DFT results

MgTa2O6 [P-31m]
functional: DFT-HSE06
computed smallest valence-to-conduction band separation at the same k-point: 5.44 eV
computed Eg^SOC: 5.18 eV
measured: MgTa2O6 (P42/mnm): optical gap 4.28 eV (at an unstated temperature, from the absorption edge in transmission, on a single crystal)

NbV3O10 [Pmn21]
functional: DFT-HSE06
computed smallest valence-to-conduction band separation at the same k-point: 3.35 eV

CuGaAlO3(OH) [Pmn21]
functional: DFT-HSE06
computed smallest valence-to-conduction band separation at the same k-point: 3.61 eV

chalcopyrite CuAlS2
functional: DFT-HSE06
computed smallest valence-to-conduction band separation at the same k-point: 3.14 eV
measured: band gap 3.5 eV (optical absorption and thermoreflectance)

Ga2(CN2)3 [R-3c]
functional: DFT-HSE06
computed smallest valence-to-conduction band separation at the same k-point: 3.09 eV
computed Eg^SOC: 3.06 eV

stannite Ag2CdGeSe4 [I-42m]
functional: DFT-HSE06
computed smallest valence-to-conduction band separation at the same k-point: 0.88 eV

Cu2BeSiTe4 [Pmn21]
functional: DFT-HSE06
computed smallest valence-to-conduction band separation at the same k-point: 1.23 eV
computed Eg^SOC: 0.80 eV
D_calc: 5.55 g/cm³
energy relative to competing phases: 8 meV per atom

CsIr(SO4)2 [P-1]
functional: DFT-HSE06
computed smallest valence-to-conduction band separation at the same k-point: 4.19 eV
computed Eg^SOC: 4.06 eV
D_calc: 4.72 g/cm³
energy relative to competing phases: -26 meV per atom

InN [F-43m]
functional: DFT-HSE06
computed smallest valence-to-conduction band separation at the same k-point: 0.50 eV
computed Eg^SOC: 0.50 eV
measured: band gap 0.61 eV (zincblende, direct)

Pb2HfO6 [Pbcn]
functional: DFT-HSE06
computed smallest valence-to-conduction band separation at the same k-point: 2.04 eV
computed Eg^SOC: 2.06 eV

La16Ni7VO24F16 [P1]
functional: r2SCAN+U
computed smallest valence-to-conduction band separation at the same k-point: 1.48 eV
computed Eg^SOC: 0.83 eV

MgFe5V6O24 [P1]
functional: r2SCAN+U
computed smallest valence-to-conduction band separation at the same k-point: 0.68 eV

LaLuO3 [R-3]
functional: DFT-HSE06
computed smallest valence-to-conduction band separation at the same k-point: 4.92 eV
computed Eg^SOC: 4.89 eV
D_calc: 7.49 g/cm³
energy relative to competing phases: 40 meV per atom
measured: LaLuO3 (perovskite, Pnma): optical gap 5.6 eV

KGaAl4O2N4 [I-4m2]
functional: DFT-HSE06
computed smallest valence-to-conduction band separation at the same k-point: 4.89 eV

Cs2Ca4SiAs2 [I4/mmm]
functional: DFT-r2SCAN
computed smallest valence-to-conduction band separation at the same k-point: 1.42 eV

Ba2MgS3 [Pnma]
functional: DFT-HSE06
computed smallest valence-to-conduction band separation at the same k-point: 3.21 eV
computed Eg^SOC: 3.17 eV

Sr2CoSb2 [I-42d]
functional: DFT-HSE06
computed smallest valence-to-conduction band separation at the same k-point: 1.46 eV
computed Eg^SOC: 1.21 eV

Rb2K2Bi2Si2O7(CO3)2 [C2]
functional: DFT-r2SCAN
computed smallest valence-to-conduction band separation at the same k-point: 4.26 eV

SrCa2F6 [P-3m1]
functional: HSEsol
computed smallest valence-to-conduction band separation at the same k-point: 9.39 eV
D_calc: 3.72 g/cm³
energy relative to competing phases: 12 meV per atom

TlLa15O24 [R-3]
functional: DFT-HSE06
computed smallest valence-to-conduction band separation at the same k-point: 3.84 eV
computed Eg^SOC: 3.69 eV

Ca3N2 [P-3m1]
functional: DFT-HSE06
computed smallest valence-to-conduction band separation at the same k-point: 2.94 eV
measured: Ca3N2 (α, anti-bixbyite, Ia-3): band gap 1.55 eV

InGeSiAs [I212121]
functional: DFT-HSE06
computed smallest valence-to-conduction band separation at the same k-point: 0.87 eV

NiAs2O4 [P42/mbc]
functional: r2SCAN+U
computed smallest valence-to-conduction band separation at the same k-point: 3.32 eV

CaSF [Cmce]
functional: DFT-HSE06
computed smallest valence-to-conduction band separation at the same k-point: 3.26 eV

β-Y2Si2O7 [C2/m]
functional: DFT-HSE06
computed smallest valence-to-conduction band separation at the same k-point: 6.60 eV

Sb2O5 [C2/c]
functional: DFT-r2SCAN
computed smallest valence-to-conduction band separation at the same k-point: 1.35 eV

InAl4N5 [Cmc21]
functional: DFT-HSE06
computed smallest valence-to-conduction band separation at the same k-point: 4.17 eV
computed Eg^SOC: 4.17 eV
D_calc: 4.33 g/cm³
energy relative to competing phases: 39 meV per atom
measured: Al0.8In0.2N (alloy, P63mc): band gap 4.44 eV (film, in the basal plane, 300 K, spectroscopic ellipsometry)

ZnIn2Se4 [Fd-3m]
functional: DFT-HSE06
computed smallest valence-to-conduction band separation at the same k-point: 1.32 eV
computed Eg^SOC: 1.11 eV
measured: ZnIn2Se4 (alloy, I-42m): smallest direct gap 1.82 eV; ZnIn2Se4 (phase not stated): band gap 1.82 eV (one of three discrepant reported values)

RbGaSe2 [C2/c]
functional: DFT-HSE06
computed smallest valence-to-conduction band separation at the same k-point: 2.84 eV

Na16B8O21 [P1]
functional: DFT-HSE06
computed smallest valence-to-conduction band separation at the same k-point: 5.29 eV
D_calc: 2.54 g/cm³

La2HfTaO7F [P-1]
functional: DFT-HSE06
computed smallest valence-to-conduction band separation at the same k-point: 5.93 eV
D_calc: 7.60 g/cm³
energy relative to competing phases: 35 meV per atom

Cr3Nb9S16 [P21]
functional: DFT-HSE06
computed smallest valence-to-conduction band separation at the same k-point: 0.49 eV